orthorhombic Hf4Zr2InBi2 (Amm2) was studied in r²SCAN, where its cell volume per atom equals 23.1 Å3/atom.
monoclinic C12H8AuN5O3 (C2) was studied in HSE06+D3, where its cell volume per atom equals 11.7 Å3/atom.
Within LAK, hexagonal Cd3PtGa3Ge2 (P-62m) (under an applied pressure of 3 GPa) is found to have a cell volume per atom of 19.3 Å3/atom.
monoclinic ZnIn2SnN4 (Pm) was studied in HISS, where its cell volume per atom equals 14.2 Å3/atom.
When C6H14N8NiO2 (P21/c) at ambient pressure is measured, the volume is 8.97 Å³/atom (100 K, diffraction). Within rev-vdW-DF2, C6H14N8NiO2 (P21/c) (at 8 GPa) is found to have a cell volume per atom of 7.0 Å3/atom.
Within LDA, O (P42/mnm) (at 2 GPa) is found to have a cell volume per atom of 12.5 Å3/atom.
In the lab, unstrained SrTa2O6 (Pnma) shows a volume of 13.12 Å³/atom (diffraction). Within HSE06, trigonal SrTa2O6 (P-31m) (biaxial ε_∥ = -1.2%, (10-10) plane) is found to have a cell volume per atom of 14.3 Å3/atom.
tetragonal VBPO (P4/nmm) was studied in GGA-PBEsol, where its cell volume per atom equals 11.7 Å3/atom.
Within MACE-MPA-0 (machine-learned potential), monoclinic LiP3O8 (C2/m) (remark: doubtful: it relaxed to a cell whose proportions differ from the given one's by over 8%) is found to have a cell volume per atom of 12.9 Å3/atom.
monoclinic Zn2HfZrN4 (P2/m) was studied in LDA+U, where its cell volume per atom equals 10.4 Å3/atom.
Zn7Ni (Fm-3m) was studied in SevenNet-0 (machine-learned potential), where its cell volume per atom equals 13.9 Å3/atom.
Within r2SCAN-L, cubic Zr4Ru8SnGe3 (Pm-3m) is found to have a cell volume per atom of 15.8 Å3/atom.
Sr4As2ClBr (P-1) was studied in r²SCAN, where its cell volume per atom equals 31.7 Å3/atom.
Within SevenNet-l3i5 (machine-learned potential), tetragonal Zr4Cr2IrRh (P4/mmm) is found to have a cell volume per atom of 17.9 Å3/atom.
orthorhombic CdZn4SeTe4 (Imm2) was studied in r²SCAN, where its cell volume per atom equals 28.6 Å3/atom.
Within GGA-PBEsol, LaPdSi2 (Cmcm) is found to have a cell volume per atom of 19.1 Å3/atom.
Ag2F3 (R-3c) (started as R-3c) was studied in GGA-PBEsol, where its cell volume per atom equals 14.2 Å3/atom.
Within r2SCAN+rVV10, TiPtSi (Pnma) is found to have a cell volume per atom of 14.7 Å3/atom.
Within HSE06, tetragonal Hf2ZrSiS8 (P-42m) is found to have a cell volume per atom of 19.2 Å3/atom.
tetragonal OsAl2B2 (P4/mbm) was studied in SevenNet-0 (machine-learned potential), where its cell volume per atom equals 10.4 Å3/atom.
monoclinic Al6As3Sb2Bi (C2/m) was studied in r²SCAN, where its cell volume per atom equals 21.2 Å3/atom.
As measured, LaH2 (Fm-3m) has a volume of 15.17 Å³/atom (diffraction). Within GGA-PBEsol, fluorite-type LaH2 (Fm-3m) is found to have a cell volume per atom of 14.6 Å3/atom.
monoclinic Mn3Ni2IrSi6 (C2/m) was studied in SevenNet-0 (machine-learned potential), where its cell volume per atom equals 11.5 Å3/atom.
monoclinic Sn2GeSe3 (C2/m) (Immm ordered phase) was studied in r²SCAN, where its cell volume per atom equals 25.5 Å3/atom.
Within r²SCAN, Ba2MnCrO6 (Fm-3m) (at 10 GPa) is found to have a cell volume per atom of 11.4 Å3/atom.
Within PET-OMat-S (machine-learned potential), Pt5Li4 (I4/mmm) is found to have a cell volume per atom of 14.7 Å3/atom.
rhombohedral Cd5Se4Te (R3m) was studied in r²SCAN, where its cell volume per atom equals 30.1 Å3/atom.
Within PET-OMat-S (machine-learned potential), Sn7S2Se2Te3 (R-3m) is found to have a cell volume per atom of 29.0 Å3/atom.
Within MACE-MPA-0 (machine-learned potential), rhombohedral In6GaP2Sb5 (R3m) is found to have a cell volume per atom of 32.4 Å3/atom.
Within SevenNet-l3i5 (machine-learned potential), MoCrPt6 (P4/mmm) is found to have a cell volume per atom of 15.4 Å3/atom.
trigonal Mg5ZnSe3Te3 (P3m1) (biaxial ε_∥ = +1.5%, (11-20) plane) was studied in HSE06, where its cell volume per atom equals 29.6 Å3/atom.
Within vdW-DF2, antiperovskite Co4N (under an applied pressure of 8 GPa) is found to have a cell volume per atom of 10.7 Å3/atom.